Calculated properties

NbMoCN in R3m, at 5 GPa; LDA; DOS within ~0.2 eV of E_F 0.421 states/eV per atom; ⟨v_F⟩ 5.099 10⁵ m/s
Mo6IrPt in No. 123; HSEsol; DOS within ~0.2 eV of E_F 0.707 states/eV per atom
Al2GeS in No. 122; SevenNet-l3i5 (machine-learned potential); elastic stiffness c44 20.01 GPa; Poisson's ratio (Hill) 0.374; polycrystalline longitudinal sound velocity 5.552 km/s; transverse sound velocity v_t of the polycrystalline aggregate 2.490 km/s; Debye temperature from elastic constants 294.7 K
calcium metavanadate in No. 12; PBEsol; Debye temperature from elastic constants 398.8 K
Mg2RuGa3 in No. 166, -3% equibiaxial strain in (0001), other strain components zero; HSE06; DOS within ~0.2 eV of E_F 0.259 states/eV per atom; ΔE vs. the undeformed cell 21.75 meV per atom; average in-plane stress (σ_xx + σ_yy)/2 (tensile > 0) -7.679 GPa
ScNb2Si in No. 123, lattice fixed to that of ScNb2Al; r2SCAN; c-axis resistivity–mean free path product 14.03 10⁻¹⁶ Ω m²
TiGeO4 in No. 31; PBEsol; softest optical mode frequency at q = 0 (negative if unstable) 98.49 1/cm
K2SnSeTe in No. 11; BLYP; direction-averaged hole mass m_h (harmonic mean) 0.457 m0
Ca2Ga2S5 in P-3m1; PET-OMAD-S+D3(BJ) (machine-learned potential); elastic stiffness c44 20.74 GPa; Poisson's ratio (Hill) 0.289
sulfurous anhydride in No. 41, at a pressure of 1 GPa; r²SCAN+D3(BJ); theoretical smallest direct gap 3.522 eV
stannous telluride in No. 36; rev-vdW-DF2; volume 32.1 A^3/atom; vs experimental value: SnTe (Fm-3m): volume = 31.45 Å³/atom (diffraction)
BaScMg in No. 74; PBEsol; DOS within ~0.2 eV of E_F 1.652 states/eV per atom; Hill-averaged shear modulus G_H 9.18 GPa; modulus of elasticity (Hill average) 24.54 GPa; Drude ħω_p (rms average over x, y and z) 2.658 eV; orientation-averaged ρλ product 16.52 10⁻¹⁶ Ω m²; Poisson's ratio (Hill) 0.336